According to r²SCAN+rVV10, rock-salt NaCl in Fm-3m has a volume of 22 Å^3/atom. As measured, it has a volume of 22.42 Å³/atom (295 K, diffraction).

At the r²SCAN+rVV10 level, NbSr2O4 in #55 shows a volume of 14 Å^3/atom.

At the r2SCAN level, RuTiP2 in #187 shows a volume of 15 Å^3/atom.

At the r2SCAN level, KGe2H in #186 shows a volume of 22 Å^3/atom.

At the r2SCAN level, ZnPtC4N4 in #132 shows a volume of 19 Å^3/atom.

At the r²SCAN+rVV10 level, AgLuSe2 in #164 shows a volume of 23 Å^3/atom.

At the r2SCAN level, Al2CaO4 in #173 shows a volume of 13 Å^3/atom. Experiment gives Al2CaO4 (P21/c) a volume of 12.76 Å³/atom (diffraction).

At the r2SCAN level, NaCrVO6 in P3 shows a volume of 12 Å^3/atom.

At the r2SCAN level, SrN6 in #140 shows a volume of 15 Å^3/atom.

At the r2SCAN level, Sr4NiHg in F-43m shows a volume of 35 Å^3/atom.

At the r2SCAN level, MnZrSi in #62 shows a volume of 16 Å^3/atom.

According to r2SCAN, Pd2ZrK2 in #129 has a volume of 40 Å^3/atom.

At the r2SCAN level, IO2F in #5 shows a volume of 16 Å^3/atom.

According to r2SCAN, Hf3TcNi2Sb3 in I-4m2 has a volume of 20 Å^3/atom.

According to r2SCAN, AcNiSn2 in Cmcm has a volume of 25 Å^3/atom.

According to r²SCAN+rVV10, Cd2OCl2 in #70 has a volume of 21 Å^3/atom.